Computed values

compound & symmetry & system & functional & remark & result & experiment \\
\hline
post-perovskite MgGeO$_{3}$ & - & +2.25% uniaxial deformation along [010] & r²SCAN+D3(BJ)-ATM & - & lowest zone-centre optic mode frequency (negative when imaginary) 123.4 cm⁻¹; relative permittivity ε$_{r}$ (electronic contribution, averaged over directions) 3.647; n$_{avg}$ (long-wavelength limit, mean over directions) 1.910 & unstrained MgGeO3 (phase not stated): refractive index 1.741 (at 589 nm, least principal value) \\
PdPbF6 & R-3 & +2% biaxial strain in the (0001) plane & DFT-r2SCAN & without LO-TO splitting & highest Γ-point phonon frequency 555 cm⁻¹ & - \\
Pb2TiS3Se3 & P3m1 & on the lattice of Sn2TiS3Se3 & rVV10 & - & DOS within ~0.2 eV of E$_{F}$ 0.451 states/eV per atom & - \\
MgGeP2 & I-42d & +2.4% uniaxial strain along [001] & DFT-PBEsol & - & calculated bandgap 1.43 eV & unstrained MgGeP2 (sphalerite, F-43m): band gap 2.0 eV \\
AlGa$_{3}$P$_{2}$N$_{2}$ & Cmm2, No. 35 & - & AK13 & - & calculated bandgap 0.58 eV & - \\
GaInCu$_{2}$Se$_{2}$S$_{2}$ & Fmm2, No. 42 & under uniaxial strain of -2.25% in the [010] direction, other dimensions fixed & r²SCAN+D3(BJ)-ATM & - & calculated minimum direct energy gap 0.443 eV & GaInCu2Se2S2 (alloy, I-42d): band gap 1.56 eV (nanostructure, 295 K, optical absorption) \\
SrH$_{2}$GeO$_{2}$BrCl & Cm, No. 8 & - & DFT-r2SCAN & - & ⟨d⟩ from the Ge site to its 3 NNs 2.083 Å & - \\
PbSnSr$_{3}$Li$_{4}$N$_{6}$ & Cm, No. 8 & - & MACE-MPA-0 (machine-learned potential) & - & cell volume per atom 15.1 Å³/atom & - \\
AuAg2 & C2/m & -1.5% biaxial strain in the (001) plane & CHGNet 0.3.0 (machine-learned potential) & - & lowest zone-centre optic mode frequency (negative when imaginary) 41.51 cm⁻¹ & - \\
ZnAu2GeS2Se2 & C2, No. 5 & - & DFT-r2SCAN & - & volumetric mass density 6.494 g/cc; average nearest-neighbor distance 2.338 Å; unit cell dimension a 11.53 Å; lattice parameter b 6.215 Å; lattice constant c 6.538 Å; interaxial angle β in the conventional cell 124.6 degrees & - \\
cuprite (Cu$_{2}$O) & - & under +4.5% shear between [110] and [001] & PET-OMat-S+D3(BJ) (machine-learned potential) & without LO-TO splitting & highest Γ-point phonon frequency 675 cm⁻¹ & unstrained Cu2O (Pn-3m): highest zone-centre phonon 79 meV (Γ4- (Γ15-) mode) \\
CrTa$_{5}$ & P4/mmm, No. 123 & - & DFT-PBEsol & without LO-TO splitting & highest Γ-point phonon frequency 230 cm⁻¹ & - \\